Computed values

Compound & Symmetry & Case & Method & Remark & Result & observed \\
\hline
MnFePtNi & Pmmm & biaxially strained by -1% in the (100) plane & PBEsol & not the ground state & d_max from Fe to its first coordination shell 2.582 Å; strain along the (100) plane normal 1.105 % & - \\
frankdicksonite (barium fluoride) & - & - & PBE & doubtful; without LO-TO splitting & top zone-centre optical mode 211 cm-1 & highest zone-centre phonon = 240.9 cm⁻¹ (fluorite, single crystal, 300 K, Raman spectroscopy) \\
TeBr2 & P42/mnm & - & r2SCAN+D3(BJ) & - & mass density 3.757 g/cm³; average nearest-neighbor distance ⟨dNN⟩ 2.781 Å; a-axis lattice constant 8.114 Å; cell parameter along the c axis 3.859 Å; average distance from the Br site to its 2 nearest neighbors 2.781 Å & TeBr2 (phase not stated): density = 5.24 g/cm³ \\
gallium phosphide (GaP) & R-3m & biaxially strained by +3.6% in the (0001) plane & PBEsol & doubtful & static dielectric constant 14.7 & unstrained GaP (zincblende, F-43m): static permittivity = 11.1 (300 K) \\
NbNH & Pmn21 & - & r2SCAN & - & computed VBM–CBM gap 0.00 eV & - \\
cubic PbZrO3 & Pm-3m & at 4 GPa & PET-OMat-S (machine-learned potential) & - & lowest zone-centre optic mode frequency (negative when imaginary) -128.3 cm-1 & - \\
sc arsenic & - & - & PBEsol+D3 & - & computed VBM–CBM gap 0.00 eV & As (amorphous): band gap = 1.18 eV (300 K) \\
La10Ge3Si3 & P-62m & - & MACE-MPA-0 (machine-learned potential) & - & ΔEf -0.64 eV per atom & - \\
GaScAl2O6 & R3 & biaxially strained by -2.25% in the (0001) plane & PBEsol & - & atomic volume 9.3 Å3/atom & - \\
Sc2GaN3 & P-3m1 & - & PBE & without LO-TO splitting & top zone-centre optical mode 632 cm-1 & - \\
FeCoNi & P3m1 & - & MACE-MPA-0 (machine-learned potential) & without LO-TO splitting & top zone-centre optical mode 222 cm-1 & - \\
Zn4SSeTe2 & R3m & - & PBE & - & ΔEf -0.56 eV per atom & - \\